orthorhombic Rb$_2$NbClF$_6$ in Fmm2 / HSE06+D3 / volume: 22 Å³/atom
orthorhombic SrCo$_2$H$_6$ (strontium cobalt hydride) in Pmma / DFT (r2SCAN) / volume: 9 Å³/atom
orthorhombic BaHfSe$_3$ (barium hafnium selenide) in Cmcm / r2SCAN+rVV10 / volume: 27 Å³/atom
SrZnO2 in Pnma / DFT (r2SCAN) / volume: 14 Å³/atom; vs measured: volume = 13.90 Å³/atom (diffraction)